Static dielectric constant: theory against experiment

antiferroelectric Pb2MgWO6: calculated: DFT-r2SCAN 66.5 | experiment: 140 (ceramic, 298 K, approximate value)
thortveitite-type Mn2P2O7: calculated: DFT (LDA) 11; DFT-PBE 13.2; PBE0 9.4 | experiment: 7.34 (ceramic, microwave frequency)
cubic Mg2Ge: calculated: BLYP 27.4; revPBE 25.3; DFT-HSE06 20.8 | experiment: 21.7
monoclinic CeNbO4: calculated: r²SCAN+U and HSE06 27.7 | experiment: 19.15 (polycrystal, microwave measurement at 8.4 GHz)
Sr4Ti3O10 (I4/mmm): calculated: r²SCAN+D3(BJ) 210.2; r²SCAN+rVV10 156.1; DFT-PBEsol 307.4 | experiment: 76.1 (ceramic, at 2.2 GHz); 76 (ceramic, microwave frequency)
Sr3Ga3NbSi2O14 (P321): calculated: DFT-r2SCAN 14.4 | experiment: 12.4 (langasite type, single crystal, along a, 298 K)
rhombohedral Bi2Se3 (R-3m): calculated: r²SCAN and r²SCAN+rVV10 57.9; r²SCAN+rVV10 57.9; r²SCAN+D4 58.7 | experiment: 113 (rhombohedral tetradymite, in the basal plane); 96 (in the basal plane, 298 K, from oscillator fit, free-carrier term separated, infrared reflectance); 100 (rhombohedral layered (tetradymite type), single crystal, in the basal plane, 300 K, far-infrared reflectivity)
cubic Sc2O3 (Ia-3): calculated: DFT (LDA) 15.7; DFT-PBE 18; DFT-HSE06 14.7 | experiment: 14 (bixbyite); 14.5
BaTi5O11 (P21/c): calculated: DFT-r2SCAN 49.3; DFT-PBE 68; DFT-PBEsol 51.4 | experiment: 41 (ceramic, microwave frequency, hot pressed at 1050 C); 42 (ceramic, microwave frequency, sintered at 1120 C)
HgS (P3221): calculated: DFT-PBE 10.62 | experiment: 20 (cinnabar, at 1 MHz)
beta-Mg2V2O7: calculated: DFT-r2SCAN 11.83; DFT-PBEsol 12.6 | experiment: 10.5 (polycrystal, microwave dielectric measurement)
rhodonite (MnSiO3) (P-1): calculated: r²SCAN+U and HSE06 9.02; r²SCAN+U, with HSE06's ε∞ 9 | experiment: 7.1 (rhodonite, natural mineral)